First-principles data

Fe7Mn (space group Cmmm), (010)-plane biaxial strain: +0.5%
functional: MEAM (force field)
E_strain: 0.589 meV atom⁻¹
average in-plane normal stress (+ tensile, − compressive): 1.585 GPa

HfTaC2 (space group R-3m)
functional: DFT (PBE)
density: 13.44 g/cm³
average nearest-neighbor distance ⟨dNN⟩: 2.268 angstrom
length of lattice vector a: 3.224 angstrom
c-axis lattice parameter: 31.59 angstrom
average nearest-neighbor distance at the 6-coordinate Hf site: 2.308 angstrom
observed: Ta0.5Hf0.5C (alloy, rock salt, Fm-3m): density = 13.6 g/cm³ (X-ray diffraction)

Ba2YTaO6 (space group Fm-3m)
functional: r2SCAN meta-GGA
bulk elastic modulus: 151 GPa
observed: bulk modulus = 157 GPa (powder, synchrotron X-ray diffraction in a diamond anvil cell)

wurtzite aluminum phosphide
functional: GFN1-xTB (tight binding)
ΔE relative to the ZB phase: 4.73 meV atom⁻¹

Hf3O8Si (space group Cmmm), Pmmn ordering
functional: DFT (PBEsol)
computed Eg: 2.7 eV

anti-CdCl2-type cesium oxide
functional: PET-OMat-S (machine-learned potential)
cell volume per atom: 36 Å³ per atom
observed: volume = 33.10 Å³/atom (diffraction)

Al3PSb2 (space group I-4m2)
functional: WC
cell volume per atom: 26 Å³ per atom

SiO2 (silica) (space group Imma), (100)-plane biaxial strain: +1.6%
functional: CHGNet 0.3.0 (machine-learned potential)
lowest optical phonon frequency at Γ (imaginary shown as negative): 75.48 cm^-1